DFT results

compound; space group; experiment; method; average volume per atom [A^3/atom]
BaFeC₂O₆; No. 148; -; DFT (r2SCAN); 12.5
BeCl₂; No. 218; BeCl2 (Ibam): volume 22.58 Å³/atom (diffraction); r2SCAN0; 26.1
K2ZnF4; I4/mmm; volume 15.42 Å³/atom (diffraction); hybrid DFT (HSE06); 15.7
Li5GeN3; C2/m; -; r2SCAN+rVV10; 9.1